Simulation summary

| Compound | Symmetry | System | Theory | Remark | Result | expt. |
|---|---|---|---|---|---|---|
| bismuth niobate | C2/c, no. 15 | (001)-plane biaxial strain: +2%, cell clamped out of plane | HSE06 hybrid DFT | without LO-TO splitting | highest-frequency Γ mode without LO–TO splitting 779 1/cm | unstrained BiNbO4 (Pnna): highest zone-centre phonon 894 cm⁻¹ (powder, Raman scattering at room temperature) |
| Ge4NbV | C2/m, no. 12 | - | PET-OMAD-S (machine-learned potential) | - | shear modulus (VRH average) 95.86 GPa; VRH Young's modulus 233.8 GPa; Poisson's ratio (Hill) 0.220; aggregate compressional wave velocity VP 5.800 km s⁻¹; speed of sound (shear waves, polycrystal) 3.476 km s⁻¹; Debye temperature from elastic constants 462.7 K | - |
| MoWS6 | P4cc | - | HSE06+D3 | doubtful: the cell and its end members may not have kept one structure | mixing energy relative to WS3 and MoS3 in the P4/ncc structure -2.659 meV per atom | - |
| Pb2BO3Br | P321 | - | r2SCAN meta-GGA | - | cell parameter a 4.990 angstrom; cell parameter along the c axis 6.789 angstrom; mass density 6.275 g cm⁻³; mean nearest-neighbour distance 1.934 angstrom; Pb–neighbour distance averaged over the 3 closest atoms 2.314 angstrom | a = 4.96, c = 6.733 Å |
| Ag2CdSnTe4 | I-42m, no. 121 | - | PET-MAD-S 1.6+D3(BJ) (machine-learned potential) | without LO-TO splitting | highest-frequency Γ mode without LO–TO splitting 178 1/cm | - |
| BiSb3SeTe5 | Cm | - | SevenNet-0+D3(BJ) (machine-learned potential) | - | B0 41 GPa | - |
| AuCu5In2 | I4/mmm | - | r2SCAN meta-GGA | - | DOS within ~0.2 eV of EF 0.272 states/eV per atom | - |
| CuH6IrK2 | P-3m1, no. 164 | - | vdW-DF-cx | - | volume per atom 13.7 Å³/atom | - |
| HfI6Na2 | R-3, no. 148 | - | r2SCAN meta-GGA | - | orientationally averaged effective hole mass (harmonic average) 0.656 m0 | - |
| Cs4GaBr5 | I4 | - | DFT (PBEsol) | doubtful | electron effective mass 0.82 m0 | - |
| BiHfNi | F-43m, no. 216 | under biaxial strain of -1.5% in the (110) plane | HSE06 hybrid DFT | - | volume per atom 19.6 Å³/atom | - |
| CoGa | R-3m | - | r2SCAN meta-GGA | - | volume per atom 11.5 Å³/atom | CoGa (Pm-3m): volume 11.92 Å³/atom (diffraction) |
| Mg5S4Te | I-4m2, no. 119 | under biaxial strain of +0.75% in the (001) plane | HSE06 hybrid DFT | - | lowest Γ-point phonon frequency excluding acoustic modes (imaginary reported as negative) 54.81 1/cm | - |
| RhW | Pmma, no. 51 | - | r2SCAN meta-GGA | - | cell parameter a 4.425 angstrom; lattice parameter b 2.741 angstrom; cell parameter along the c axis 4.820 angstrom; mass density 16.29 g cm⁻³; mean nearest-neighbour distance 2.705 angstrom; shortest Rh–neighbor distance in the first coordination shell 2.705 angstrom | - |
| Cr2VW | Fm-3m, no. 225 | - | DFT (PBEsol) | without LO-TO splitting | highest-frequency Γ mode without LO–TO splitting 314 1/cm | - |
| wurtzite indium phosphide | P63mc, no. 186 | -2.4% [11-20] uniaxial strain, lateral dimensions fixed | r2SCAN meta-GGA | - | strain energy per atom 5.591 meV per atom; uniaxial stress σ (positive in tension) -2.950 GPa | - |
| GeLaNaO4 | P4/nmm, no. 129 | - | r2SCAN meta-GGA | - | electron effective mass 0.36 m0 | - |
| In2Al5P3As4 | R3m | - | DFT (PBEsol) | - | enthalpy of formation -0.38 eV atom⁻¹ | - |
| TiVMoPt | F-43m | - | SG4 | without LO-TO splitting | highest-frequency Γ mode without LO–TO splitting 254 1/cm | - |
| AlInN2 | P3m1, no. 156 | +0.5% uniaxial deformation along [0001] | vdW-DF-cx | - | orientationally averaged effective hole mass (harmonic average) 0.412 m0 | - |
| MgO3Zn2 | I4/mmm, no. 139 | (001)-plane biaxial strain: +1.6%, cell clamped out of plane | PET-MAD-S 1.6 (machine-learned potential) | - | strain energy per atom 5.734 meV per atom; avg. in-plane stress (+ = tension) 5.705 GPa | - |
| As2CdK4 | R-3m, no. 166 | - | DFT (PBEsol) | - | cell parameter a 5.737 angstrom; cell parameter along the c axis 27.64 angstrom; mass density 2.647 g cm⁻³; mean nearest-neighbour distance 2.977 angstrom; mean shortest distance from As to any other atom 2.479 angstrom | a = 5.797, c = 27.724 Å (diffraction structure determination) |
| BaBi2CaMg4Sb2 | Cm, no. 8 | - | PET-OMAD-S (machine-learned potential) | - | shear modulus (VRH average) 22.41 GPa; VRH Young's modulus 55.76 GPa; maximum phonon frequency at Γ (simulation cell) 256.5 1/cm; Poisson's ratio (Hill) 0.244; aggregate compressional wave velocity VP 3.613 km s⁻¹; speed of sound (shear waves, polycrystal) 2.102 km s⁻¹ | - |
| PdSi2W | P4/mmm, no. 123 | - | SG4 | - | volume per atom 13.8 Å³/atom | - |
| Fe2Co3Pd | P4mm | - | GAM | - | DOS within ~0.2 eV of EF 0.908 states/eV per atom; spin polarisation near the Fermi level -70.89 %; largest single-site spin moment (m_max) 3.088 μB | - |
| LaOsSi3 | I4mm | -2% biaxial strain in the (001) plane | SCAN | - | DOS within ~0.2 eV of EF 0.348 states/eV per atom; strain energy per atom 10.82 meV per atom; avg. in-plane stress (+ = tension) -4.943 GPa | - |
| CuGa3Ni2 | P-3m1, no. 164 | at the lattice parameters of Ni2CuAl3 | SCAN | - | DOS within ~0.2 eV of EF 0.277 states/eV per atom | - |
| Al2O11Si2Sn2 | P-1, no. 2 | - | HSE06+D3(BJ) | - | computed energy gap 3.86 eV | - |
| BO4RbTi | F-43m, no. 216 | - | SCAN | - | volume per atom 15.3 Å³/atom | - |
| WNb6Pd | I4/mmm | - | HSE06 hybrid DFT | without LO-TO splitting | highest-frequency Γ mode without LO–TO splitting 248 1/cm | - |
| chalcopyrite ZnGeAs2 | I-42d | +2.4% biaxial strain in the (001) plane | HSE06 hybrid DFT | - | computed energy gap 0.70 eV | unstrained ZnGeAs2 (I-42d): band gap 1.15 eV |
| BrI2LiNa2 | Cmcm, no. 63 | - | r2SCAN meta-GGA | doubtful | orientationally averaged effective hole mass (harmonic average) 0.916 m0 | - |